First-principles data

MgZnO2 (Pmc21), (010) surface, 5.6 Å film | PBEsol | calculated band gap: 2.08 eV; vs lab value: MgZnO2 (alloy, P63mc): band gap 4.5 eV (film)
ordered Ga₀.₈₇₅Al₀.₁₂₅P₀.₅As₀.₅ (R3m, #160), neutral As-site vacancy (site 3 of 4), 48-atom simulation cell | LDA (remark: doubtful) | net spin moment of the cell: 0.485 μB | largest spin moment on one atom: 0.100 μB
Ca2GaAl2 (C2/m), neutral Ca vacancy (15-fold site), 30-atom cell | r2SCAN | mean outward shift of the defect site's first shell of neighbours: -0.037 Å | largest shift of a host atom: 0.139 Å
TiNbAl (P63/mmc), (10-10) surface, 7.9 Å film | WC | work function: 3.97 eV
tantalum nitride Ta₂N (P3̄1m, #162), B at the N position (site 2 of 2), substitution level 1/9 | TM (remark: doubtful: it includes the strain energy of another functional's geometry) | substitution energy: 1.25 eV
wurtzite-derived Mg2SbN3 (Cmc21), (110) surface, 10.2 Å film | PBEsol+D3(BJ) | electron affinity: 4.01 eV
intermetallic Ca₃Ag₄Al₇ (P1̄, #2), neutral O in an interstitial position, 28-atom simulation cell | HSE06 | density of states within about 0.4 eV of the Fermi level: 0.302 states/eV per atom
intermetallic FeAuZn (P4/nmm, #129) | HSE12s | net magnetic moment: 1.00 μB/atom
barium zinc sulfide BaZnS₂ (P4₂/m, #84) | PBEsol | elastic constant C44: 18.95 GPa | Poisson's ratio (Hill average): 0.285 | longitudinal speed of sound in a polycrystal: 3.770 km/s | transverse speed of sound in a polycrystal: 2.069 km/s | elastic Debye temperature: 219.6 K | hole mass (harmonic mean over directions): 0.783 m_e
Sc6RuGe2 (P-62m) | PBEsol (remark: without LO-TO splitting) | highest zone-center phonon frequency: 293 cm-1
ordered MoSe₁.₅Te₀.₅ (Pm, #6), W at the Mo position (next to 2 Mo, 5 Se and 1 Te), substitution level 1/8 | PET-OMAD-S (machine-learned potential) (remark: doubtful: it includes the strain energy of another functional's geometry) | substitution energy: 0.34 eV
intermetallic Mg₁₄GaSn (Amm2, #38), neutral Ga-on-Mg antisite defect (site 2 of 7), 32-site supercell, all Δμ = 0 relative to the elemental phases | LDA (remark: doubtful: it includes the strain energy of another functional's geometry) | formation energy: 0.01 eV
hafnium tantalum niobium carbide Hf₃Ta₂NbC₆ (P3̄m1, #164), Pb at the Hf position (site 2 of 2), substitution level 1/9 | r²SCAN+SOC (remark: doubtful: it includes the strain energy of another functional's geometry) | substitution energy: 8.74 eV
intermetallic TiAu₄ (C2/m, #12) | r²SCAN+SOC (remark: doubtful: the average over energy may be far from the value at the Fermi level itself, and can even change the other way) | density of states within about 0.4 eV of the Fermi level: 0.670 states/eV per atom
lithium vanadium fluoride LiVF₄ (Cmmm, #65) | PBEsol | density of states within about 0.2 eV of the Fermi level: 0.706 states/eV per atom | spin polarisation near the Fermi level: 100 % | largest spin moment on one atom: 1.872 μB
titanium rhodium nickel boride Ti₂Rh₄Ni₂B (I4/mmm, #139), (101) surface, 13.2 Å thick | r²SCAN+rVV10 | calculated band gap: 0.00 eV
orthorhombic Cu₃Ge | PET-OMAD-S (machine-learned potential) | volume: 12.2 Å³/atom
(110)-oriented intermetallic Sc₄HfRu surface (P4/mmm, #123), 9.0 Å thick | MS-B86bl | density of states within about 0.2 eV of the Fermi level: 1.185 states/eV per atom
erbium nickel carbide ErNiC₂ (Amm2, #38), Lu at the Er position, dopant: Lu, 25% | MGGAC | density of states within about 0.4 eV of the Fermi level: 0.289 states/eV per atom | spin polarisation near the Fermi level: -11.03 % | net spin moment of the cell: 9.191 μB | largest spin moment on one atom: 2.979 μB
Y2Zn4GaAl3 (P-4m2), Cd substituting for Ga, 1 in 4 | r2SCAN | density of states within about 0.4 eV of the Fermi level: 0.251 states/eV per atom
magnesium mercury sulfide Mg₂HgS₃ (Fdd2, #43) | r2SCAN | formation energy: -1.18 eV/atom
Na2ZnGe2S6 (Cc), Hg substituting for Na (6-fold site), 1 in 8 | vdW-DF-cx | net spin moment of the cell: 0.995 μB | largest spin moment on one atom: 0.372 μB
Fe (P6/mmm, #191) | PBEsol+DMFT | largest lasting moment of a d shell in the paramagnet: 0.618 μB | largest instantaneous moment of a d shell: 1.910 μB | mass enhancement of the quasiparticles: 1.840
Ga₆N₅P (R3, #146), neutral P-on-Ga antisite defect (site 4 of 4), 24-site supercell, all Δμ = 0 relative to the elemental phases | HSE06 (remark: doubtful: it includes the strain energy of another functional's geometry) | formation energy: 3.95 eV